Crystal	Space group	System	Functional	Remark	Result	measured
Rh7V	Fm-3m	-	r2SCAN	-	density 11.79 g/cm³; mean distance to the nearest neighbour 2.678 Å; lattice constant a 7.574 Å; mean distance from the V site to its 12 nearest neighbours 2.678 Å	-
Al3CuNiCo	P3m1	(11-20) in-plane biaxial strain of +1.6%	r2SCAN	-	lattice constant a 4.100 Å; lattice constant c 5.098 Å; density 5.943 g/cm³; mean distance to the nearest neighbour 2.472 Å; shortest distance from Co to its first shell of neighbours 2.479 Å; longest distance from Co to its first shell of neighbours 2.908 Å	-
NbInO4	I41/a	-	r2SCAN	-	volume 12 Å³ per atom	NbInO4 (P2/c): volume = 11.96 Å³/atom (diffraction)
Li2TlAsBr6	R-3	-	LDA	-	mean electron effective mass 0.53 electron masses	-
AlB2As3	Cm	-	HSE06	-	calculated band gap 0.9 eV	-
NbWC	P-3m1	-	MS1	-	volume 13 Å³ per atom	-
GaAlPAs	R3m	-3% uniaxial strain along [0001]	HLE16	-	calculated band gap 1.6 eV	-
InNi2Ba2	R-3m	P = 4 GPa	PBEsol	-	lowest optical phonon at the zone centre (negative if imaginary) 31.39 cm⁻¹	-
Ti2PdSi2	Immm	-	HSE06	-	volume 15 Å³ per atom	-
SiC	Cm	P = 3 GPa	PBEsol	-	volume 10 Å³ per atom	SiC (R3m) at ambient pressure: volume = 10.33 Å³/atom (diffraction)
FeNbF6	Fm-3m	+1% biaxial strain in the (001) plane	r2SCAN	doubtful: the run may have ended in a false, metastable or unconverged electronic or spin state	lowest optical phonon at the zone centre (negative if imaginary) -973.2 cm⁻¹	-
CsK2RbAu2P2	Pm	-	HSE06	-	calculated band gap 1.5 eV	-